We ran r2SCAN on NaCa6GdF16 (Cm) and found that its calculated density is 4.04 g/cc and its energy relative to competing phases is 35 meV per atom. When Mg4HfSn4GeF30 (P1) is calculated with r2SCAN, the formation enthalpy is -3.19 eV/atom. When Na1 Ta1 Te2 (P6_3/mmc, #194) is calculated with the study of doping limits (r2SCAN+rVV10, against HSE06's band edges), the p-type doping limit above the VBM is -1.23 eV and the n-type doping limit (E_CBM − E_F) is 1.12 eV. When Bi1 O9 Ta3 (Pnma, #62) is calculated with r2SCAN, the net magnetization is 0.00 μB/atom. As measured, Nb2O5 (phase not stated) has a formation enthalpy of -463.2 kcal/mol, or -2.869 eV/atom (298 K). When diniobium pentoxide (C2/c, #15) is calculated with r2SCAN, the formation enthalpy is -2.88 eV/atom. When Hf1 N2 Zr3 (P-3m1, #164) is calculated with r2SCAN, the formation enthalpy is -1.35 eV/atom. When CsSnI3 (Pnma) is measured, the ionisation energy is 5.63 eV (powder, He I UPS after Ar sputtering). When B-beta caesium tin iodide(100) is calculated with r2SCAN+rVV10, the ionization potential (IP) is 5.25 eV. We ran r2SCAN+rVV10 on Li2PbTeO6 (Pnn2) and found that its compression modulus is 99 GPa. We ran r2SCAN+rVV10 on the neutral Zn vacancy in Al1 Se2 Zn1 (P-3m1, #164) (in the zinc-rich limit) and found that its defect formation energy is 0.81 eV. When Nb31WGe15B (Cm) is calculated with r2SCAN, the calculated density is 8.54 g/cc, the energy relative to competing phases is 34 meV per atom, the cohesive energy is 6.15 eV/atom and the density of states at the Fermi level is 0.37 per eV per atom. When B8 Br1 N3 Sc8 (P3m1, #156) is calculated with r2SCAN, the volume per atom is 11.4 Å³ per atom. When Cs1 S5 Sc3 (P2_1/m, #11) is calculated with r2SCAN+rVV10, the theoretical band gap is 1.69 eV.